{"formula": "NaIn(TeO3)2", "sg": "Pbca", "xc": "revPBE+D3", "mean atomic volume [Å³/atom]": 15.1, "experiment": "volume = 14.96 Å³/atom (298 K, diffraction)"}